Computed values

When SrSnCO (P3m1) is calculated with rev-vdW-DF2 (remark: doubtful: the gap is so narrow that the bands may be inverted), the conduction-band effective mass is 0.07 m_0.
We ran GLLB-SC on defect chalcopyrite CdGa2Se4 (I-4) (+2% biaxial strain in the (110) plane) and found that its conduction-band effective mass is 0.17 m_0. As measured, unstrained CdGa2Se4 (I-4) has an electron mass of 0.14 m_e (single crystal, 13 K, analysis of measured exciton spectra).